{"formula": "LiIn", "sg": "Fd-3m", "xc": "LDA", "lattice constant a [Å]": 6.669, "expt.": "a = 6.8 Å (B32)"}
{"formula": "orthoferrite SmFeO₃", "xc": "rev-vdW-DF2", "remark": "4f levels left out", "theoretical band gap [eV]": 0.50, "expt.": "optical gap 2.06 eV"}
{"formula": "spinel CdSc₂S₄", "xc": "PBEsol", "lattice constant a [Å]": 10.668, "expt.": "a = 10.733 Å (spinel)"}
{"formula": "sapphire (alumina)", "xc": "revTPSS", "energy of formation [eV per atom]": -3.09, "expt.": "formation enthalpy -1675.7 kJ/mol (corundum, 298 K, calorimetry)"}
{"formula": "Hf₅Sn₃", "sg": "P6₃/mcm", "xc": "PBE", "lattice constant a [Å]": 8.445, "lattice constant c [Å]": 5.727, "expt.": "a = 8.333, c = 5.694 Å (X-ray powder diffraction)"}
{"formula": "perovskite barium zirconium sulfide", "sg": "Pnma", "case": "r2SCAN+rVV10 optimized structure", "xc": "HSE06", "theoretical band gap [eV]": 1.80, "expt.": "band gap 1.81 eV (distorted perovskite, ceramic, 300 K, photoluminescence)"}
{"formula": "Na₂In₂GeS₆", "sg": "Cc", "xc": "PBE0", "theoretical band gap [eV]": 4.13, "expt.": "band gap 3.17 eV (powder, 298 K, UV-vis diffuse reflectance)"}
{"formula": "Cs₂CdGe₃S₈", "sg": "P2₁2₁2₁", "xc": "LDA", "lattice constant a [Å]": 7.284, "lattice constant b [Å]": 11.825, "lattice constant c [Å]": 16.821, "expt.": "a = 7.419, b = 12.51, c = 17.084 Å (293 K, diffraction, on the paper's own axes)"}
{"formula": "Eu₃In₂P₄", "sg": "Pnnm", "xc": "vdW-DF3-opt2", "energy of formation [eV per atom]": -0.91}
{"formula": "AgCd2GaS4", "sg": "Pmn21", "xc": "PBE+D3", "theoretical band gap [eV]": 1.12, "expt.": "optical gap 2.15 eV (orthorhombic, 300 K)"}
{"formula": "wurtzite-derived zinc silicon nitride", "xc": "vdW-DF2", "volume [Å³ per atom]": 11.0}
{"formula": "TaPt₃", "sg": "P2₁/m", "xc": "HSE06", "lattice constant a [Å]": 4.886, "lattice constant b [Å]": 5.547, "lattice constant c [Å]": 9.298, "cell angle β [degrees]": 100.71}
{"formula": "PtS", "sg": "P42/mmc", "xc": "HSEsol", "energy of formation [eV per atom]": -0.65, "expt.": "formation enthalpy -81.6 kJ/mol (cooperite)"}
{"formula": "Sc₃CrO₆", "sg": "R-3", "xc": "vdW-DF2", "energy of formation [eV per atom]": -3.51}
{"formula": "barium tetratitanate (BaTi₄O₉)", "sg": "Pmmn", "xc": "B3LYP", "lattice constant a [Å]": 3.794, "lattice constant b [Å]": 14.686, "lattice constant c [Å]": 6.384, "expt.": "a = 3.797, b = 14.532, c = 6.294 Å (X-ray powder diffraction, on the paper's own axes)"}
{"formula": "marcasite-type iron diselenide", "xc": "PBE+D3", "spin moment of Fe [μB]": 0.00}